ordered Mo1.5W1.5Ge in R-3, 2/2 superlattice / r2SCAN / ΔEf 0.01 eV atom⁻¹
Mn3Ni in P-6m2 / PBEsol / ΔEf -0.01 eV atom⁻¹
2H-Ag / SevenNet-l3i5 (machine-learned potential) / K0 92 GPa; vs lab value: Ag (Fm-3m): bulk modulus = 105 GPa (adiabatic)
VW3 in Immm / PBEsol / average volume per atom 15.0 Å³ per atom
Zr4NiCo in I422 / MN12-L / DOS within ~0.4 eV of EF 1.120 states/eV per atom
VPt in P4/mmm / LDA / calculated energy gap 0.00 eV
CaLaCu2Si4 in Amm2 / r2SCAN / length of lattice vector a 4.016 angstrom / lattice constant b 4.212 angstrom / cell parameter along the c axis 17.18 angstrom / ρ 4.781 g/cm³ / mean nearest-neighbour (NN) spacing 2.564 angstrom / average distance from Si to its 3 nearest neighbors 2.398 angstrom
Ca2Ni3CuSiGe in P3m1, 2/2 superlattice / PBEsol / ΔEf -0.47 eV atom⁻¹
Ba2Au3Al4As in P-4m2 / PET-OMat-S (machine-learned potential) / ΔEf -0.60 eV atom⁻¹
Sr3Ca3Sn2O in P3m1, 1/1 superlattice / MACE-MPA-0 (machine-learned potential) / elastic-constant Debye temperature TD 240.9 K
VPdPt4 in C2/m / LDA / DOS within ~0.4 eV of EF 1.115 states/eV per atom
ordered Cr3Sn0.5Ge0.5 in P-3m1, 2/2 superlattice / SCAN / calculated energy gap 0.00 eV
φ-AgIn2 in I4/mcm / PET-MAD-S 1.6 (machine-learned potential) / average volume per atom 22.5 Å³ per atom; vs lab value: volume = 22.17 Å³/atom (diffraction)
PrSCl in P4/nmm / PBEsol / max. atomic spin moment ms 1.924 μB
NbMoCN in P-3m1, 2/2 superlattice / PET-OMat-S (machine-learned potential) / polycrystalline shear modulus in the Voigt-Reuss-Hill approximation 202.3 GPa / polycrystalline Young's modulus (Hill) 501.0 GPa / maximum zone-centre phonon frequency ω_max of the modelled cell 698.9 cm^-1 / polycrystalline Poisson's ratio ν (Hill average) 0.238 / longitudinal sound velocity vl (polycrystalline) 8.462 km s⁻¹ / transverse sound velocity vt of the polycrystalline aggregate 4.961 km s⁻¹
tetragonal BaO2 / OFR2 / average volume per atom 16.1 Å³ per atom; vs lab value: volume = 16.52 Å³/atom (diffraction)
Pb3SnS2Te2 in Cm / TM / strong-absorption onset (α = 10 μm⁻¹) 1.192 eV / R(589 nm) 55.38 % / RI at 589 nm 5.620 / optical constant k at λ = 589 nm 2.561 / RI at 193 nm 1.015 / optical constant k at λ = 193 nm 1.805
ordered ZrIn0.5Ga0.5 in Cmmm / MACE-MPA-0 (machine-learned potential) / elastic-constant Debye temperature TD 293.5 K
FeCl2, sheet, two layers, parallel, Cl over a deeper Cl / LDA / magnetic moment 1.33 μ_B/atom
Ru2BC in P-6m2, 2/2 superlattice / r2SCAN / average volume per atom 9.9 Å³ per atom
Co2LiGe in Fm-3m / HSE06 / calculated energy gap 0.00 eV
AuZn2 in Fm-3m / rSCAN / DOS within ~0.4 eV of EF 0.345 states/eV per atom
LuCuSi in P63/mmc / rMS-RPBEl (remark: doubtful: it includes the strain energy of another functional's geometry) / ΔEf -0.61 eV atom⁻¹
TaMoCoRh in Pmmm / HSE12 / average volume per atom 14.0 Å³ per atom
Sc3Pt2 in P-3m1 / PET-MAD-S 1.6 (machine-learned potential) / elastic modulus C44 51.38 GPa / polycrystalline Poisson's ratio ν (Hill average) 0.332 / longitudinal sound velocity vl (polycrystalline) 4.356 km s⁻¹ / transverse sound velocity vt of the polycrystalline aggregate 2.187 km s⁻¹ / elastic-constant Debye temperature TD 267.7 K
Cr3Cu in Pm-3n / HSE06 / calculated energy gap 0.00 eV
Gd3InO in Pm-3m / MACE-MPA-0 (machine-learned potential) / K0 87 GPa
Ti6NiPt in F4132, 2/2 superlattice / PET-OMat-S (machine-learned potential) / K0 139 GPa
PbZnSeTe, 2D slab, 2L, θ = 180°, Se atop Zn / GLLB-SC / calculated energy gap 1.57 eV
LaYTa2O8 in Cm, 2/2 superlattice / HSE06 / ΔEf -3.38 eV atom⁻¹
NaCl-type ZnS / PBEsol / average volume per atom 15.8 Å³ per atom; vs lab value: ZnS (P63mc): volume = 19.81 Å³/atom (diffraction)
LaZrCo2Ge2 in P-3m1 / LDA / DOS within ~0.4 eV of EF 0.674 states/eV per atom